Simulation summary

With DFT (PBEsol), we obtain for LaYInGa (P4mm) an energy of formation of -0.57 eV/atom.

With DFT (PBEsol), we obtain for Al3RhLa3Ge2 (P-62m) an energy of formation of -0.80 eV/atom.

Calculations on Hf10Ga6C (P-31m) with hybrid DFT (HSE06) (remark: doubtful: it includes the strain energy of another functional's geometry) yield an energy of formation of -0.61 eV/atom.

With r2SCAN+rVV10+SOC, we obtain for AgW7 (Cmmm) (remark: doubtful: it includes the strain energy of another functional's geometry) an energy of formation of 0.18 eV/atom.

With DFT (r2SCAN), we obtain for Cu6NiPt (C2/m) an energy of formation of -0.05 eV/atom.

With r2SCAN+D3(BJ), we obtain for AlInSc2N4 (P4mm) an energy of formation of -1.38 eV/atom.

With PET-OMat-S (machine-learned potential), we obtain for TiNb3Hf2C6 (C2/m) an energy of formation of -0.76 eV/atom.

Calculations on Sr3SiO (Pnma) with rMS-RPBEl (remark: doubtful: it includes the strain energy of another functional's geometry) yield an energy of formation of -1.24 eV/atom.

Calculations on Ba4Zn2As2BiSb (Pm) with DFT (PBEsol) yield an energy of formation of -0.86 eV/atom.

With rVV10, we obtain for a two-dimensional structure of VTiHfSe6 (Cm) (1 layer thick) an energy of formation of -0.86 eV/atom.

With MACE-MPA-0 (machine-learned potential), we obtain for V5Se2S2 (C2/m) an energy of formation of -0.75 eV/atom.

Calculations on Mo3W4Ta4 (C2/m) with DFT (PBEsol) yield an energy of formation of -0.09 eV/atom.

With DFT (PBEsol), we obtain for Pb3ZnSe4 (Pm-3m) an energy of formation of -0.40 eV/atom.

With PET-OMAD-S (machine-learned potential), we obtain for Pb4Sn2Mg2Te7S (P1) an energy of formation of -0.48 eV/atom.

With DFT (r2SCAN), we obtain for GaB7In4P8As4 (Fmm2) an energy of formation of -0.05 eV/atom.

With DFT (r2SCAN), we obtain for In2AuCoSb2 (R-3m) an energy of formation of -0.04 eV/atom.

With PET-OMat-S (machine-learned potential), we obtain for Ca3STe2 (P63/mmc) an energy of formation of -1.73 eV/atom.

Calculations on Na2HgF4 (C2/m) with DFT (PBEsol) yield an energy of formation of -2.15 eV/atom.

With DFT (PBEsol), we obtain for Y6Sb5Se (C2/m) an energy of formation of -1.33 eV/atom.

With PET-OMat-S (machine-learned potential), we obtain for RhLaSi2 (Cmcm) an energy of formation of -0.94 eV/atom.

With DFT (PBEsol), we obtain for Ni4PdCo2 (R3m) an energy of formation of 0.06 eV/atom.

Calculations on Ru2CaCP (Cmcm) with DFT (PBEsol) yield an energy of formation of -0.52 eV/atom.

With OFR2, we obtain for RhGa4Al (I4/mcm) an energy of formation of -0.35 eV/atom.

Calculations on Al3Ga3ScN7 (R3m) with DFT (r2SCAN) yield an energy of formation of -0.96 eV/atom.

Calculations on TiRu2NiAlSi (I4mm) with DFT (r2SCAN) yield an energy of formation of -0.70 eV/atom.

Calculations on Sc2InAl2N5 (Imm2) with hybrid DFT (HSE06) yield an energy of formation of -1.20 eV/atom.

With DFT (r2SCAN), we obtain for BiCd2SbO6 (R3) an energy of formation of -1.39 eV/atom.

With DFT (PBEsol), we obtain for GaAl3Hf8S2 (P1) (remark: doubtful: it relaxed to a cell whose proportions differ from the given one's by over 8%) an energy of formation of -0.69 eV/atom.

With PBEsol+D3(BJ), we obtain for Sn2Ge2S3Se5 (Pm) (remark: doubtful: it includes the strain energy of another functional's geometry) an energy of formation of -0.32 eV/atom.

With MACE-MPA-0 (machine-learned potential), we obtain for ZnBa2AsSb (P21/m) an energy of formation of -0.89 eV/atom.

Calculations on Sn2TiZrSe8 (P2) with DFT (LDA) (remark: doubtful: it includes the strain energy of another functional's geometry) yield an energy of formation of -0.72 eV/atom.

Experiment gives La2Sb (I4/mmm) a formation enthalpy of -293.8 kJ/mol (300 K, direct-reaction isoperibol calorimetry). Calculations on La2Sb (Pnma) with r2SCAN+SOC (remark: doubtful: it includes the strain energy of another functional's geometry) yield an energy of formation of -0.99 eV/atom.